DFT results

Q: What does MS0 give for 1T-HfS2 [P-3m1, no. 164]?
A: The calculated energy gap is 1.34 eV.
Experiment gives it a band gap of 1.96 eV (1T octahedral layered).

Q: What does r²SCAN give for hexagonal NaBeAs [P-6m2, no. 187]?
A: The calculated energy gap is 0.89 eV.